DFT results

CaMgO2 in Pmmn by derived from r²SCAN and from AFQMC on cohesion (with the RPA's size correction) → AFQMC cohesive energy density 0.454 eV/Å³
Rb<sub>2</sub>Ca(TeO<sub>3</sub>)<sub>2</sub> in R-3m by r2SCAN → total magnetic moment per atom 0.00 μB per atom
In2GeI8 in C2/m, (100) surface by r²SCAN+rVV10 → surface energy 0.14 J/m2
Fe<sub>6</sub>Ga<sub>2</sub>B(311) slab in Fm-3m by r2SCAN → surface energy 1.80 J/m2
X2-yttrium orthosilicate in C2/c by PBE0 → E<sub>form</sub> -3.53 eV per atom [observed: formation enthalpy = -2868 kJ/mol (high-temperature drop solution calorimetry)]
Fe<sub>2</sub>Co<sub>13</sub>(2-10) slab in P-1 by r2SCAN → surface energy 2.43 J/m2
Ag<sub>2</sub>HgSnSe<sub>2</sub>S<sub>2</sub> in Pc by r²SCAN+rVV10 → E<sub>form</sub> -0.28 eV per atom
BiMnVO<sub>5</sub> in P-1 by PBEsol+DMFT at 600 K → DMFT magnetic-ion character of the band-edge states (lesser of the two edge values, 0 if there is no gap or a broad band defines it) 1 %
MnAl<sub>2</sub>Te<sub>4</sub> in I-42m by r²SCAN+rVV10 → modulus of rigidity 17 GPa, Young's modulus of elasticity 45 GPa
Pd3Au7 in C2/m by r2SCAN → cell volume per atom 16.7 Å3/atom
CaCrF<sub>5</sub> in C2/c by r²SCAN+U → modulus of rigidity 36 GPa, Young's modulus of elasticity 93 GPa
TlCu4S3 in P4/mmm by r2SCAN → E<sub>form</sub> -0.30 eV per atom
Li<sub>2</sub>CaI<sub>4</sub> in C2/m by r2SCAN → cell volume per atom 37.0 Å3/atom
K<sub>2</sub>SnAs<sub>2</sub>S<sub>6</sub> in P-3 by r²SCAN+rVV10 → mass per unit volume 3.23 g/cc, formation energy with respect to competing phases -30 meV/atom, cohesive energy E<sub>c</sub> 3.45 eV per atom [observed: K2SnAs2S6 (phase not stated): density = 3.18 g/cm³ (calculated from X-ray cell)]
Hf<sub>3</sub>S<sub>4</sub> in Cmmm by r2SCAN → bulk elastic modulus 113 GPa
Y<sub>2</sub>SeS<sub>2</sub>(103) slab in Immm by r²SCAN+rVV10 → surface energy 0.69 J/m2
CoNiGa<sub>2</sub> in P4/mmm by r2SCAN → total magnetic moment per atom 0.22 μB per atom
W4MoO12 in C2/m, (11-2) surface by r2SCAN → surface energy 0.95 J/m2
half-Heusler ScPtSb by the RPA on a second structure type (on r²SCAN's orbitals) → relative energy of the ZrBeSi-type phase in the random-phase approximation 355 meV/atom
Mn<sub>5</sub>Ti(PO<sub>4</sub>)<sub>6</sub> in P1 by r²SCAN+U → cell volume per atom 12.2 Å3/atom
ScV2O6 in Pnc2 by r²SCAN+U → modulus of rigidity 74 GPa, Young's modulus of elasticity 194 GPa
Nb3Zn3N in Fd-3m by r²SCAN+DMFT at 600 K with a fixed double counting, paramagnetic → DMFT-calculated electronic gap of the paramagnet 0.0 eV, m*/m<sub>DFT</sub> from DMFT 1.08, electronic specific heat coefficient γ per formula unit from dynamical mean-field theory 13.2 mJ/(mol K²), largest instantaneous local magnetic moment along one axis from DMFT 1.70 μ_B, DMFT long-time local moment along one axis in the paramagnetic state, maximum over sites 0.11 μ_B
Ti<sub>8</sub>Rh<sub>7</sub>Al<sub>15</sub> in Imm2 by r2SCAN → cell volume per atom 15.0 Å3/atom
RaSi<sub>7</sub>P<sub>10</sub> in P1 by r2SCAN → E<sub>form</sub> -0.36 eV per atom